{"compound": "K2PbSnO3", "space_group": "R3m", "method": "DFT-HSE06", "calculated band gap [eV]": 2.07}
{"compound": "BaI3Br", "space_group": "Cm", "method": "DFT-HSE06", "calculated band gap [eV]": 2.62}
{"compound": "LiBiO2", "space_group": "Pmn21", "method": "DFT-HSE06", "calculated band gap [eV]": 2.12}
{"compound": "As2S3", "space_group": "C2", "method": "DFT-HSE06", "calculated band gap [eV]": 2.01, "observed": "As2S3 (monoclinic alpha (orpiment), P21/c): band gap = 2.7 eV (optical absorption)"}
{"compound": "antiperovskite K3OI", "method": "DFT-HSE06", "calculated band gap [eV]": 2.37}
{"compound": "RbBe2F5", "space_group": "P321", "method": "DFT-r2SCAN", "calculated band gap [eV]": 7.99}
{"compound": "ScTiN2", "space_group": "Fd-3m", "method": "DFT-r2SCAN", "calculated band gap [eV]": 0.00}
{"compound": "CuMo3Te3I", "space_group": "P-1", "method": "DFT-HSE06", "calculated band gap [eV]": 1.36}
{"compound": "Li3Ge2Cl7", "space_group": "P1", "method": "r²SCAN+rVV10", "calculated band gap [eV]": 4.03}
{"compound": "Cs2PbHgBr6", "space_group": "Fm-3m", "method": "DFT-HSE06", "calculated band gap [eV]": 1.42}
{"compound": "B1 SrTe", "method": "DFT-HSE06", "calculated band gap [eV]": 2.48, "observed": "smallest direct gap = 3.6 eV (optical spectroscopy)"}
{"compound": "KBaAs", "space_group": "F-43m", "method": "evGW0", "calculated band gap [eV]": 1.99}
{"compound": "Tb4N2Se3", "space_group": "C2/m", "method": "DFT-HSE06", "remark": "4f levels left out", "calculated band gap [eV]": 2.12}
{"compound": "KMo3S3", "space_group": "P63/m", "method": "r²SCAN+rVV10", "calculated band gap [eV]": 0.00}
{"compound": "K2Ag2SnSe4", "space_group": "C222", "method": "r²SCAN+rVV10", "calculated band gap [eV]": 0.82, "observed": "K2Ag2SnSe4 (monoclinic): band gap = 1.8 eV (single crystal)"}
{"compound": "NaSbSe2", "space_group": "Pc", "method": "DFT-HSE06", "calculated band gap [eV]": 0.91, "observed": "NaSbSe2 (Fm-3m): band gap = 1.3 eV (298 K, approximate)"}
{"compound": "chalcopyrite AgInS2", "method": "DFT-HSE06", "calculated band gap [eV]": 1.52, "observed": "band gap = 1.9 eV (chalcopyrite, direct, at unspecified low temperature, electroreflectance)"}
{"compound": "Fe3GeTe2", "space_group": "P63/mmc", "method": "r²SCAN+rVV10", "calculated band gap [eV]": 0.00}
{"compound": "Pt3In2S2", "space_group": "R-3m", "method": "DFT-r2SCAN", "calculated band gap [eV]": 0.00}
{"compound": "CaPa2N4", "space_group": "Fd-3m", "method": "DFT-HSE06", "calculated band gap [eV]": 3.52}
{"compound": "Ca3BiBr3", "space_group": "Pm-3m", "method": "DD-RSH-CAM with spin-orbit coupling", "calculated band gap [eV]": 2.60}
{"compound": "Rb2RhH7", "space_group": "Fmm2", "method": "DFT-HSE06", "calculated band gap [eV]": 4.74}
{"compound": "Zn2Se4O9", "space_group": "C2", "method": "DFT-HSE06", "calculated band gap [eV]": 2.67}
{"compound": "K2PdP2", "space_group": "Cmcm", "method": "r²SCAN+rVV10", "calculated band gap [eV]": 0.00}